formula, space group, system, functional, remark, result, lab value
Ca₂NbIrO₆, "Fm-3m, #225", -, SevenNet-l3i5 (machine-learned potential), without LO-TO splitting, maximum zone-center phonon frequency (no LO-TO splitting) 841 1/cm, -
Rh3Li2, R-3m, -, optB86b-vdW, doubtful: it includes the strain energy of another functional's geometry, ΔEf -0.01 eV/atom, -
ScBiO₄, "Cmmm, #65", 2 GPa, HSE06, -, maximum first-shell bond length around oxygen 2.124 Å; volume change -1.160 %, -
PbSiP2, I-42d, -, AM05, -, density of electronic states g(E) within roughly 0.2 eV on either side of the Fermi level 0.024 states/eV per atom, -
Ag₆Ge₂O₇, "P2₁, #4", -1% strain applied along the [001] axis, HSE06, -, calculated VBM–CBM gap 1.23 eV, -
C₁₁H₁₅AuCl₂N₂O₂, "P1, #1", -, rVV10, doubtful: the cell isn't fully relaxed, cell volume per atom 9.9 A^3/atom, "volume 10.55 Å³/atom (296 K, diffraction)"
Mg₂GeSiO₆, "Cc, #9", -1.2% strain applied along the [001] axis, rigid-ion Morse (force field), doubtful: this method may have relaxed the cell to another structure than the given one, total energy per atom referenced to zero strain 0.680 meV atom⁻¹; longitudinal stress in uniaxial tension (+) or compression (−) -1.423 GPa, -
Mn₆ZnSnN₂, "P4/mmm, #123", +3% strain applied along the [100] axis, HSE06, -, net magnetization 2.25 μB per atom, -
C₅H₆N₂O₅, "P-1, #2", -, MS1, -, mh* (harmonic average over directions) 2.239 m0, -
TiZr₃S₆Se₂, "R-3m, #166", -, PET-OMAD-S (machine-learned potential), -, incompressibility 42 GPa, -
IrCu₇, "P4/mmm, #123", -, vdW-DF-C09, doubtful: it includes the strain energy of another functional's geometry, ΔEf 0.07 eV/atom, -
Sb₄MnSe₈, "R-3m, #166", -, r2SCAN, -, net magnetization 0.32 μB per atom, -